DFT results

Crystal, Symmetry, System, observed, Functional, Remark, Result
monoclinic Cd1 Mg2 Te3, Cc, point defect Te_Cd, -, r2SCAN+rVV10 with HSE06 band edges, -, unpaired electron count at charge +2 0.00; unpaired electron count at charge +1 1; unpaired electron count at charge 0 0.00; unpaired electron count at charge -1 1; unpaired electron count at charge -2 0.00
RhIn3, P42/mnm, "(100) surface, ending in half a plane of In over RhIn2", -, DFT-r2SCAN, -, specific surface energy 0.96 J/m^2
Ba2Hf3O8, C2/m, "N on O's site, site 4i at 0.09 0 0.4", -, DFT-HSE06, -, trap level Et − Ev (3+/2+) 0.28 eV; trap depth Ec − Et (3+/2+) 5.42 eV; trap level Et − Ev (2+/0) 1.54 eV; trap depth Ec − Et (2+/0) 4.16 eV; trap level Et − Ev (0/−) 2.00 eV; trap depth Ec − Et (0/−) 3.70 eV
Ca3WO6, P21/c, "(10-1) surface, ending in O over O, O and Ca, from the bulk band edges", -, DFT-r2SCAN, -, electron affinity (EA) 2.88 eV
VAuGa, P4/nmm, "(100) surface, ending in VAuGa over VAuGa", -, DFT-r2SCAN, -, electron work function 4.02 eV
monoclinic As1 P3 Sn2 Zn2, C2, point defect Sn_Zn, -, r2SCAN with HSE06 band edges, -, "no-phonon line energy for hole trapping by the defect in charge state +1 1.21 eV; lattice reorganization energy λ (h⁺ capture, initial q = +1) 0.30 eV; mean phonon energy ħω for hole capture at q = +1 29 meV; lower bound on the Huang–Rhys factor S for hole capture in charge state +1 10.6; classical barrier height Eb for nonradiative h⁺ capture at q = +1 0.68 eV; photoluminescence peak energy for radiative recombination of a valence-band hole with the defect in charge state +1 0.91 eV"
zinc-blende GaAs, F-43m, As on Ga's site next to interstitial H, -, DFT-HSE06, -, trap level Et − Ev (+/−) 1.11 eV; trap depth Ec − Et (+/−) 0.24 eV
hexagonal Au5 Ba1, P6/mmm, "neutral point defect V_Au, Wyckoff position 2c at (1/3, 2/3, 0), Au-rich limit", -, DFT-r2SCAN, -, formation energy of the unrelaxed defect 0.71 eV
triclinic C10H18O4Sn2(011), P-1, "top layer 2 H, then H (out of H2C2O), C (out of H2C2), C (out of H2C), a half layer of H, SnH2, a half layer of H, H, 2 H (out of H2C), H2C (out of H2C2), HC2O (out of H2C2O), H and HO, from the bulk band edges", -, DFT-HSE06, -, valence band maximum below the vacuum level 5.52 eV
tetragonal Ag1 Cu1 Hg1 S4 Si1(101), I-4, "top layer a half layer of Hg, then S, from the bulk band edges", -, DFT-r2SCAN, -, valence band maximum below the vacuum level 5.34 eV
cubic copper tantalum telluride (Cu3TaTe4), P-43m, point defect Te_i, -, r2SCAN+rVV10 with HSE06 band edges, further charges may be stable, PL band width W(300 K) for electron capture by the +1 state 0.17 eV
Bi2OS2, P4/nmm, O vacancy, -, DFT-HSE06, further charges may be stable, trap level Et − Ev (2+/+) 1.28 eV; trap depth Ec − Et (2+/+) 0.00 eV; trap level Et − Ev (+/0) 1.28 eV; trap depth Ec − Et (+/0) 0.00 eV
Mn2VAl, Fm-3m, "(110) surface, ending in Mn2VAl over Mn2VAl", -, DFT-r2SCAN, -, displacement of surface manganese atoms away from the middle of the slab 0.01 Å; displacement of surface vanadium atoms away from the middle of the slab -0.06 Å; displacement of surface aluminum atoms away from the middle of the slab -0.03 Å
orthorhombic strontium tin oxide, Pnma, -, volume = 13.07 Å³/atom (diffraction), DFT-r2SCAN, -, volume 13.3 Å³ per atom
anatase (titanium(IV) oxide), -, Nb_Ti-Y_Ti pair, -, DFT-HSE06, the host may rearrange around Nb_Ti–Y_Ti(+2); shallow levels aren't counted, most positive stable charge state 2 e
cubic ordered Mg0.125Zn0.875Se, F-43m, "point defect V_Se, Wyckoff position 16e at (0.63, 0.63, 0.63)", -, DFT-HSE06, further charges may be stable, trap level Et − Ev (2+/0) 1.65 eV; trap depth Ec − Et (2+/0) 0.84 eV
LiMg2RuH7, P63/mmc, -, -, r2SCAN with HSE06 band edges, only lower bounds, n-type doping limit below the CBM 0.83 eV
rhombohedral ordered Hf0.75Zr0.25S2, R-3m, point defect Nb_Hf, -, r2SCAN+rVV10 with HSE06 band edges, -, unpaired electron count at charge +1 0.00; unpaired electron count at charge 0 1; unpaired electron count at charge -1 2
MgV2O4, I41/a, "(110) surface, ending in half a plane of Mg over V2O4, pattern: 1 of 2 that end so", -, r2SCAN+U, -, specific surface energy 1.52 J/m^2
polar orthorhombic hafnium(IV) oxide, Pca2_1, Sc_Hf-Zr_Hf pair, -, PBE0, -, "association energy (Sc_Hf (q = 0) + Zr_Hf (q = 0) ⇌ (Sc_Hf–Zr_Hf) (q = 0), energy released on pairing) 0.01 eV; association energy (Sc_Hf (q = -1) + Zr_Hf (q = 0) ⇌ (Sc_Hf–Zr_Hf) (q = -1), energy released on pairing) 0.02 eV"
triclinic As2 Pt1 Si3, P1, "point defect V_Pt, 1a position (0, 0, 0), optimal growth conditions for forming this defect", -, r2SCAN with HSE06 band edges, -, formation energy ΔEf with the Fermi level at the center of the bandgap 3.08 eV
WS2, P63/mmc, "Cl migration by the interstitial mechanism, bulk 2H, charge +1", -, DFT-r2SCAN, -, (0 0 1) in-plane migration barrier 0.09 eV
C15b MgCu4Sn(100), -, "top layer a half layer of Mg, then 2 Cu", -, DFT-r2SCAN, -, electron work function 3.81 eV
orthorhombic strontium scandate (SrSc2O4), Pnma, point defect H_i, -, r2SCAN with HSE06 band edges, -, trap level Et − Ev (+/−) 3.95 eV; trap depth Ec − Et (+/−) 1.20 eV